Simulation summary

| formula | symmetry | theory | r2SCAN band gap before spin-orbit correction [eV] | experiment |
|---|---|---|---|---|
| Ba1 O6 W1 Zr1 | P$\bar{3}$1c, trigonal | DFT-r2SCAN | 3.84 | - |
| Cl1 I1 O1 Rb4 | Cmcm, orthorhombic | DFT-r2SCAN | 1.11 | - |
| F18 P2 Sr1 Xe3 | C2/m, monoclinic | DFT-r2SCAN | 3.76 | - |
| NaBS4O14 | P21/c | DFT-r2SCAN | 6.60 | - |
| O6 Sn1 Sr4 | R$\bar{3}$c, rhombohedral | DFT-r2SCAN | 3.74 | - |
| Li5 P3 Si1 | Cc, monoclinic | DFT-r2SCAN | 1.57 | - |
| strontium fluorapatite (Sr$_{5}$(PO$_{4}$)$_{3}$F) | - | DFT-r2SCAN | 6.06 | - |
| C$_{16}$H$_{13}$N$_{3}$S$_{2}$ | P2$_{1}$, monoclinic | DFT-r2SCAN | 3.25 | - |
| C$_{10}$H$_{11}$Cl$_{2}$N$_{3}$Pd | P$\bar{1}$, triclinic | DFT-r2SCAN | 2.98 | - |
| Ba1 Cl8 In2 Zr1 | P2/m, monoclinic | DFT-r2SCAN | 2.05 | - |
| K2 O8 Rb1 V2 Y1 | P$\bar{3}$m1, trigonal | DFT-r2SCAN | 3.80 | - |
| In2GeTe | I-42d | DFT-r2SCAN | 0.26 | - |
| C13H14Cl2N2Pb | P21/m | DFT-r2SCAN | 3.23 | - |
| C3H5N | Pnma | DFT-r2SCAN | 6.61 | - |
| NH₄F·NH₃ | Pca2₁, #29 | DFT-r2SCAN | 5.42 | - |
| H2 I4 Pd1 | P$\bar{1}$, triclinic | DFT-r2SCAN | 0.84 | - |
| Cl1 P3 Zn2 | C2/c, monoclinic | DFT-r2SCAN | 1.95 | - |
| Ba1 Bi1 F1 Mg1 | P4/nmm, tetragonal | DFT-r2SCAN | 1.38 | band gap = 0.9 eV (LaOAgS-type (1111) tetragonal, powder, diffuse reflectance) |
| potassium amide | P2$_{1}$/m, monoclinic | DFT-r2SCAN | 2.82 | - |
| Ba2ZrTiO6 | Fm-3m | DFT-r2SCAN | 2.81 | Ba2ZrTiO6 (alloy, Pm-3m): band gap = 3.3 eV (diffuse reflectance) |
| C2 N7 O6 Rb1 | P$\bar{1}$, triclinic | DFT-r2SCAN | 2.61 | - |
| Bi1 In1 Sr1 | P3m1, trigonal | DFT-r2SCAN | 0.30 | - |
| C$_{12}$H$_{8}$O$_{4}$Pb | C2/c, monoclinic | DFT-r2SCAN | 2.13 | - |
| C$_{9}$H$_{10}$ClF$_{2}$NPd | P$\bar{1}$, triclinic | DFT-r2SCAN | 3.02 | - |
| Cu1 F4 K1 | P2$_{1}$/c, monoclinic | DFT-r2SCAN | 1.47 | - |
| Cd(HF)(AsF6)2 | P21/c | DFT-r2SCAN | 5.43 | - |
| Bi2 Mo1 O6 | Pca2$_{1}$, orthorhombic | DFT-r2SCAN | 2.39 | band gap = 2.64 eV (orthorhombic gamma (Aurivillius), powder, UV-visible diffuse reflectance) |
| K2 Pt1 | Fm$\bar{3}$m, cubic | DFT-r2SCAN | 1.57 | - |
| Al1 Na3 O8 V2 | P$\bar{3}$m1, trigonal | DFT-r2SCAN | 3.66 | - |
| Cs2 La2 Se6 Zr1 | C2/m, monoclinic | DFT-r2SCAN | 2.11 | - |
| F6 Pb1 Ra2 | Immm, orthorhombic | DFT-r2SCAN | 5.28 | - |
| ZnTeF6 | R-3 | DFT-r2SCAN | 3.91 | - |